VMoSiN (space group R3m), at 1.5 GPa / DFT-PBEsol / a: 2.800 angstrom / c: 20.17 angstrom / D_calc: 6.874 g/cm³ / average nearest-neighbour interatomic distance: 2.175 angstrom / mean distance between the molybdenum site and the 3 closest atoms: 2.105 angstrom
monoclinic Cr2CoAs2O10 (space group P21/c) / PBE+U / a: 6.546 angstrom / b: 7.843 angstrom / c: 7.267 angstrom / β (conventional cell): 90.90 degrees
orthorhombic FeTb2C4 (space group Ibam) / DFT-PBE / a: 7.473 angstrom / b: 9.711 angstrom / c: 5.057 angstrom
orthorhombic WCoP (space group Pnma), at 12 GPa / DFT-PBE / a: 5.720 angstrom / b: 3.699 angstrom / c: 6.675 angstrom / D_calc: 12.88 g/cm³ / average nearest-neighbour interatomic distance: 2.236 angstrom / shortest W–neighbor distance in the first coordination shell: 2.366 angstrom
tetragonal SnHfSi2O8 (space group I-4m2), -1.5% biaxial strain in the (001) plane / DFT-PBEsol / a: 6.443 angstrom / c: 6.076 angstrom / D_calc: 6.339 g/cm³ / average nearest-neighbour interatomic distance: 1.704 angstrom / shortest Hf–neighbor distance in the first coordination shell: 2.059 angstrom / maximum distance from Hf to its first-shell neighbors: 2.257 angstrom
MoTaO4, 2D form / DFT-PBEsol / a: 2.878 angstrom / b: 4.995 angstrom / average nearest-neighbour interatomic distance: 2.038 angstrom / thickness between the outermost atoms: 2.383 angstrom / shortest O–neighbor distance in the first coordination shell: 2.036 angstrom / maximum distance from O to its first-shell neighbors: 2.064 angstrom
hexagonal Al3CoLu2 (space group P63/mmc) / DFT-PBE / a: 5.418 angstrom / c: 8.480 angstrom
monoclinic ordered Co2Si0.75Ge0.25 (space group Pm), -1% uniaxial strain along [010] / DFT-PBEsol / a: 4.856 angstrom / b: 3.655 angstrom / c: 7.047 angstrom / D_calc: 8.342 g/cm³ / average nearest-neighbour interatomic distance: 2.287 angstrom / shortest Ge–neighbor distance in the first coordination shell: 2.307 angstrom
Bi2Te3, 2D form / DFT-PBE / a: 4.431 angstrom / average nearest-neighbour interatomic distance: 3.123 angstrom / thickness between the outermost atoms: 7.567 angstrom
trigonal Ta5Ti3C4 (space group P3m1), -0.5% uniaxial strain along [0001] / DFT-PBEsol / a: 3.047 angstrom / c: 19.50 angstrom / D_calc: 11.61 g/cm³ / average nearest-neighbour interatomic distance: 2.276 angstrom / shortest Ta–neighbor distance in the first coordination shell: 2.137 angstrom / maximum distance from Ta to its first-shell neighbors: 3.047 angstrom
BiScSTe2, sheet / DFT (r2SCAN) / a: 4.117 angstrom / average nearest-neighbour interatomic distance: 2.898 angstrom / thickness between the outermost atoms: 6.810 angstrom / shortest S–neighbor distance in the first coordination shell: 2.824 angstrom / maximum distance from S to its first-shell neighbors: 3.039 angstrom
HfTaSe2Te2, sheet / DFT-PBEsol / a: 3.652 angstrom / b: 6.339 angstrom / average nearest-neighbour interatomic distance: 2.668 angstrom / thickness between the outermost atoms: 3.442 angstrom / shortest Se–neighbor distance in the first coordination shell: 2.595 angstrom / maximum distance from Se to its first-shell neighbors: 2.632 angstrom
tetragonal Ni3Co3Fe2 (space group P4mm) / DFT-PBEsol / a: 3.487 angstrom / c: 6.959 angstrom / D_calc: 9.118 g/cm³ / average nearest-neighbour interatomic distance: 2.454 angstrom / shortest Fe–neighbor distance in the first coordination shell: 2.442 angstrom / maximum distance from Fe to its first-shell neighbors: 2.484 angstrom
monoclinic MgGeO3 (space group C2/m), +3% biaxial strain in the (001) plane / DFT-PBEsol / a: 11.38 angstrom / b: 3.037 angstrom / c: 6.307 angstrom / D_calc: 4.600 g/cm³ / average nearest-neighbour interatomic distance: 1.865 angstrom / shortest Ge–neighbor distance in the first coordination shell: 1.749 angstrom [measured: unstrained MgGeO3 (ilmenite, R-3): density 4.97 g/cm³]
trigonal Ge2VSbTe5 (space group P3m1), +0.8% biaxial strain in the (0001) plane / rev-vdW-DF2 / a: 4.193 angstrom / c: 16.55 angstrom / D_calc: 6.298 g/cm³ / average nearest-neighbour interatomic distance: 2.885 angstrom / shortest Te–neighbor distance in the first coordination shell: 2.768 angstrom / maximum distance from Te to its first-shell neighbors: 3.094 angstrom
rhombohedral AlNi3B6O15 (space group R3) / PBE+U / a: 11.96 angstrom / c: 6.550 angstrom
SnNb3Se2S6, 2D form / DFT-PBEsol / a: 7.102 angstrom / average nearest-neighbour interatomic distance: 2.493 angstrom / thickness between the outermost atoms: 3.276 angstrom / shortest Nb–neighbor distance in the first coordination shell: 2.452 angstrom / maximum distance from Nb to its first-shell neighbors: 2.624 angstrom
AlZr2C MAX phase (space group P63/mmc), -1% biaxial strain in the (0001) plane / DFT (r2SCAN) / a: 3.285 angstrom / c: 14.67 angstrom / D_calc: 5.362 g/cm³ / average nearest-neighbour interatomic distance: 2.477 angstrom / shortest Zr–neighbor distance in the first coordination shell: 2.284 angstrom / maximum distance from Zr to its first-shell neighbors: 2.284 angstrom [measured: unstrained AlZr2C (P63/mmc): a = 3.323, c = 14.57 Å (powder XRD), density 5.3 g/cm³ (theoretical density from lattice parameters)]
tetragonal Hg2CaSb2 (space group I4/mmm), at 8 GPa / DFT-PBEsol (remark: doubtful) / a: 4.085 angstrom / c: 14.46 angstrom / D_calc: 9.423 g/cm³ / average nearest-neighbour interatomic distance: 2.941 angstrom / shortest Ca–neighbor distance in the first coordination shell: 3.221 angstrom / maximum distance from Ca to its first-shell neighbors: 3.221 angstrom
KNaBi2Hf4O12 (space group Pmm2), +1% biaxial strain in the (100) plane / DFT-PBEsol / a: 5.685 angstrom / b: 8.290 angstrom / c: 5.949 angstrom / D_calc: 8.210 g/cm³ / average nearest-neighbour interatomic distance: 2.107 angstrom / shortest O–neighbor distance in the first coordination shell: 2.012 angstrom
monoclinic InV4O10 (space group C2/m) / PBE+U / a: 11.76 angstrom / b: 3.707 angstrom / c: 9.919 angstrom / β (conventional cell): 100.9 degrees
trigonal ordered Cd0.75Zn0.25Se (space group P3m1) / DFT-PBEsol / a: 4.207 angstrom / c: 13.87 angstrom / D_calc: 5.614 g/cm³ / average nearest-neighbour interatomic distance: 2.558 angstrom
epsilon-TaN (space group P-62m), +1.5% biaxial strain in the (0001) plane / DFT-PBEsol / a: 5.261 angstrom / c: 2.880 angstrom / D_calc: 14.07 g/cm³ / average nearest-neighbour interatomic distance: 2.096 angstrom / shortest N–neighbor distance in the first coordination shell: 2.060 angstrom / maximum distance from N to its first-shell neighbors: 2.169 angstrom [measured: unstrained TaN (ε, hexagonal, P-62m): a = 5.185, c = 2.908 Å (powder, Debye-Scherrer X-ray diffraction), density 14.3 g/cm³]
hexagonal Cd5Pd5Sr2 (space group P-6m2), -1.2% biaxial strain in the (0001) plane / DFT-PBE / a: 5.680 angstrom / c: 9.331 angstrom / D_calc: 8.086 g/cm³ / average nearest-neighbour interatomic distance: 2.873 angstrom / shortest Pd–neighbor distance in the first coordination shell: 2.768 angstrom / maximum distance from Pd to its first-shell neighbors: 2.907 angstrom